Simulation summary

wurtzite BP, biaxially strained by +1% in the (0001) plane | PET-OMat-S (machine-learned potential) (remark: without LO-TO splitting) | highest optical phonon frequency at Γ: 782 cm-1; vs observed: unstrained BP (zinc blende, F-43m): highest zone-centre phonon 794 cm⁻¹ (300 K, Raman scattering)